Simulation summary

[r2SCAN+SOC] GeSbTe3, freestanding sheet (remark: doubtful): work function Φ = 4.97 eV
[HISS] (10-11) rhombohedral Co2ZnSn4 surface [No. 166], 3.6 Å slab (remark: doubtful: it includes the strain energy of another functional's geometry): surface formation energy = 0.99 J m⁻²
[HSE06] InSiO3 [P-31m], (11-20) surface, 7.1 Å film: calculated VBM–CBM gap = 3.75 eV
[r2SCAN] rhombohedral ScZr4Se8 [No. 166], neutral Ar at an interstitial site, supercell size: 26 atoms: greatest distance moved by any host atom = 0.323 Å
[r2SCAN] orthorhombic Cr3CN [No. 63], P incorporated on the N sublattice, on 1 of 6 sublattice sites: ΔE_sub = 2.87 eV
[r2SCAN+D3(BJ)] (100) orthorhombic distrontium cerate surface [No. 55], 9.1 Å slab (remark: doubtful: it includes the strain energy of another functional's geometry): surface formation energy = 1.39 J m⁻²
[r2SCAN] C15 NbCr2: lattice parameter a = 6.914 Å [measured: a = 6.99 Å]
[BEEF-vdW] (10-11) trigonal PrAl2Si2 surface [No. 164], 6.4 Å slab: net spin moment = 0.51 μ_B/atom